DFT results

formula  symmetry  case  method  remark  result  experiment
Mn2Ir3Cu3  P-4m2  at 15 GPa  PBEsol  -  net magnetic moment 0.77 μB/atom  -
tantalum(III) nitride  P63/mmc  -  PBEsol  -  formation energy -1.12 eV/atom  TaN (phase not stated): formation enthalpy -1.307 eV/atom (298 K)
Na5Mn6O12  P1  -  r2SCAN  -  net magnetic moment 0.65 μB/atom  -
TaMo3C4  Pm-3m  on the lattice of TaV3C4  LDA  -  calculated band gap 0.00 eV  -
Sc2AlGaN4  Pm  -  PBE  -  calculated band gap 2.55 eV  -
Nb2O5  Pmm2  -  PBEsol  -  density 5.126 g/cm³; mean distance to the nearest neighbour 1.916 Å; lattice constant a 3.807 Å; lattice constant b 7.314 Å; lattice constant c 6.184 Å; mean distance from the Nb site to its first shell of neighbours 1.994 Å  Nb2O5 (monoclinic): density 4.6 g/cm³
WMoS2Te2  P-6m2  -  rev-vdW-DF2  -  volume 21.4 Å³/atom  -
GeSiN2O  P21  +2.4% biaxial strain in the (001) plane, other dimensions held  PBE  -  hole mass (harmonic mean over directions) 4.290 m_e; energy relative to the unstrained cell 12.55 meV/atom; mean in-plane stress, positive in tension 6.247 GPa  -
NaAg2SbTe4  I-42m  -  PET-OMAD-S (machine-learned potential)  -  volume 34.3 Å³/atom  -
Hg3Cd3STe5  Pmmm  -  r2SCAN  -  volume 26.9 Å³/atom  -
Si3Ge2Sn  P3m1  +2.25% uniaxial strain along [1-100]  PBE  -  volume 24.3 Å³/atom  -
TaCuAl10  R-3  -2% uniaxial strain along [0001]  PET-OMat-S (machine-learned potential)  -  volume 16.0 Å³/atom  -
ordered Hg0.5Zn0.5Se  P3m1  -  PBE  -  formation energy -0.45 eV/atom  -
SnGe7C4  Cm  -  r2SCAN  doubtful: it includes the strain energy of another functional's geometry  formation energy 0.54 eV/atom  -
MoSnTe4  P3m1  -  LDA  -  density of states within about 0.2 eV of the Fermi level 0.651 states/eV per atom  -
wurtzite aluminium antimonide  -  +2.4% biaxial strain in the (0001) plane, other dimensions held  PBEsol  without LO-TO splitting  highest zone-center phonon frequency 305 cm-1  unstrained AlSb (F-43m): highest zone-centre phonon 319 cm⁻¹ (infrared reststrahlen reflectivity)